Calculated properties

- Tl knocked out of AlAs: VASP (LDA) displacement energy E_d 11.8 eV, activation energy E_a for return to the lattice site 0.199 eV
- Ag2PtO2 (P-3m1), face: (0 0 1): r2SCAN, with faces that a learned potential relaxed and DFT didn't E_f (5 nm NP, from slabs relaxed by MLIP, not DFT) -0.172 eV atom⁻¹
- lithium disilicate (Ccc2), neutral V_Si center, Si-rich: r2SCAN defect formation enthalpy ΔH_f 13.91 eV
- BaInGeH (P-3m1), (10-11) surface: r2SCAN+rVV10 (remark: perhaps lowered by a distortion) surface energy γ 0.91 J m-2
- Cu3Si (Pmmn): PBEsol net magnetization 0.00 μ_B/atom
- zinc-blende mercuric selenide (F-43m), compare: structure: PBEsol against the same structure PBEsol energy above the lower-energy polymorph reported for this attempt -18 meV per atom
- YCoSi (Pnma): r2SCAN+rVV10 calculated bandgap 0.00 eV
- K2BeO2 (P2_1/c), (100) face: r2SCAN surface energy γ 0.35 J m-2
- WNiP (Pnma), (112) face, no spin: r2SCAN WF 4.69 eV
- H|Si1Ge1|H at −3% strain with 25×10¹² electrons per cm²: Quantum ESPRESSO (PBE, charged gate) V_g 3.29 V, capacitive effective thickness 1.59 nm
- magnesium dimolybdate (P2_1/c): r2SCAN calculated bandgap 4.05 eV
- ZnWO4 (I-4): rev-vdW-DF2 density ρ 3.57 g cm⁻³, energy above the convex hull of competing phases 112 meV per atom [expt.: ZnWO4 (sanmartinite (wolframite type), P2/c): density = 7.872 g/cm³ (298 K, X-ray density, X-ray diffraction)]
- lithium aluminum disulfide (Pna2_1), P_S center: the study of a defect (r2SCAN, against HSE06's band edges) E_form (mid-gap Fermi level, growth conditions favoring the defect) 1.29 eV
- TbIn(PO4)2 (I-4m2): r2SCAN cell volume per atom 11.6 Å^3/atom
- PtZn (Pm-3m): r2SCAN formation energy -0.58 eV atom⁻¹
- rock-salt strontia (Fm-3m): r2SCAN calculated direct gap E_g^dir 3.88 eV [expt.: smallest direct gap = 5.79 eV (NaCl type, single crystal, 2 K, direct gap at X point)]
- rubidium hexafluoroantimonate (R-3): r2SCAN cell volume per atom 16.1 Å^3/atom
- HgAs2O3 (P6/mmm): r2SCAN+rVV10 net magnetization 0.00 μ_B/atom
- PbTi2SnO6 (P4mm): HSE06 calculated direct gap E_g^dir 3.07 eV
- InP containing 1×10¹³ Cd atoms/cm³ and strained by +0.58%: effective-mass theory with HSE06 parameters and dopant level (remark: the next with an even envelope) next-level splitting 28.1 meV
- NaCaVO4 (Cmcm): HSE06 calculated direct gap E_g^dir 5.34 eV
- Sb(PO4)F2 (P4/n): r2SCAN formation energy -2.18 eV atom⁻¹
- Ra3Pd8 (R3m), H_i center: r2SCAN H binding energy (one added atom) 0.93 eV, volume change on inserting one H atom 3.0 Å3, change in total cell magnetisation on addition of one hydrogen atom 0.00 μB
- strontium hydride iodide (P4/nmm): r2SCAN+U ΔSCF Eu²⁺ Stokes shift 0.42 eV
- Y2CuO2Br3 (P21/m): r2SCAN+rVV10 net magnetization 0.00 μ_B/atom
- antiferrodistortive strontium titanium oxide: rev-vdW-DF2 cell volume per atom 12.0 Å^3/atom [expt.: volume = 11.84 Å³/atom (diffraction)]
- LiLaTe2 (I4_1/amd): r2SCAN+rVV10 cell volume per atom 32.1 Å^3/atom
- kappa-Co3AlC (Pm-3m), (310) face: r2SCAN surface energy γ 2.33 J m-2
- AgBiI4 (P2/m): r2SCAN+rVV10 density ρ 6.04 g cm⁻³, energy above the convex hull of competing phases 17 meV per atom, cohesive energy E_c 2.34 eV atom⁻¹
- Zn-doped GaAs (10^17 cm⁻³) grown at 800 °C with an anion share of 0: our DFT code (r2SCAN) log10 of the p-type carrier density in 1/cm³ 17.44, acceptor level E_A 0.0222 eV, solute supersaturation Δμ -0.970 eV
- Zn2ZrTiN4 (Pc), (010) face: HSE06, with the vacuum from r2SCAN+rVV10 IP_HSE06 5.18 eV, depth of the HSE06 conduction band edge below the vacuum level at the most stable surface 2.50 eV
- 10^19.8 cm⁻³ Ga-doped germanium grown at a temperature of 900 °C: HSE (25% exact exchange in Si, 33% in Ge) defect energies in mass action (remark: in holes, at the solubility limit) common logarithm of the doping limit per cubic centimetre 20.72